LaTaO4 (space group Cmc21) / r2SCAN / V/N: 14 Å^3/atom [measured: volume 13.63 Å³/atom (diffraction)]
Ag2CuSn (space group Pmn21) / PET-OMat-S (machine-learned potential) / V/N: 18 Å^3/atom